{"formula": "KRbGeI₄", "sg": "Cmcm", "xc": "GGA-PBEsol", "remark": "doubtful: it relaxed to a cell whose proportions differ from the given one's by over 8%", "volume [Å³ per atom]": 43}
{"formula": "Mg₂Y₃ScPd₆ intermetallic", "sg": "I4mm", "xc": "r²SCAN", "volume [Å³ per atom]": 19}
{"formula": "LaBiO3", "sg": "Pnma", "xc": "MACE-MPA-0 (machine-learned potential)", "volume [Å³ per atom]": 17}
{"formula": "hafnium niobium indium carbide HfNbInC", "sg": "P3̄m1", "xc": "GGA-PBEsol", "volume [Å³ per atom]": 16}
{"formula": "GaSi₂GeC₃N", "sg": "Pm", "xc": "LDA", "volume [Å³ per atom]": 11}
{"formula": "ErTiGe", "sg": "P4/nmm", "experiment": "volume = 20.07 Å³/atom (diffraction)", "xc": "optPBE-vdW", "volume [Å³ per atom]": 21}
{"formula": "ZnCd3Se4", "sg": "Amm2", "xc": "r²SCAN", "volume [Å³ per atom]": 29}
{"formula": "Zr3Ru2Sn3", "sg": "P-62m", "xc": "GGA-PBEsol", "volume [Å³ per atom]": 20}
{"formula": "ZnSnAsSb", "sg": "Cc", "xc": "r²SCAN", "volume [Å³ per atom]": 28}
{"formula": "ordered Hf₀.₅Ti₀.₅MoN₂", "sg": "C2/m", "xc": "r2SCAN+rVV10", "volume [Å³ per atom]": 10}
{"formula": "CaAl2O4", "sg": "P21/m", "experiment": "CaAl2O4 (P21/c): volume = 12.76 Å³/atom (diffraction)", "xc": "rigid-ion Morse (force field)", "volume [Å³ per atom]": 10}
{"formula": "K2O", "sg": "P42/mnm", "experiment": "K2O (Fm-3m): volume = 22.22 Å³/atom (diffraction)", "xc": "HSE", "volume [Å³ per atom]": 26}